We ran HSE06 on α-germanium monosulfide and found that its calculated least direct gap is 1.61 eV and its calculated band gap with spin-orbit coupling is 1.05 eV. Measurements on it find a smallest direct gap of 1.7 eV (single crystal, 20 K, photoreflectance) and a band gap of 1.65 eV.
We ran HSE06 on K2Hf2SnO7 (No. 62) and found that its calculated least direct gap is 4.82 eV and its calculated band gap with spin-orbit coupling is 4.81 eV.
We ran HSE06+D3 on NaCa2NTe (No. 74) and found that its calculated least direct gap is 1.29 eV, its calculated band gap with spin-orbit coupling is 1.25 eV, its density is 3.84 g/cm³ and its energy above competing phases is 23 meV/atom.
We ran HSE06 on Hf2B2O7 (No. 62) and found that its calculated least direct gap is 6.60 eV.
When Y11Ga20SbO48 (No. 22) is calculated with r2SCANh, the calculated least direct gap is 3.88 eV and the density is 5.88 g/cm³.
We ran r²SCAN on Ge2Ru3O10 (No. 14) and found that its calculated least direct gap is 0.24 eV.
When orthorhombic CaVO3 (Pnma) is calculated with HSE06, the calculated least direct gap is 2.16 eV, the density is 4.31 g/cm³ and the energy above competing phases is 24 meV/atom. Experimentally, CaVO3 (Pnma) has a density of 4.291 g/cm³ (perovskite type, X-ray cell volume).
When Ag3Al5S9 (No. 9) is calculated with HSE06, the calculated least direct gap is 2.94 eV.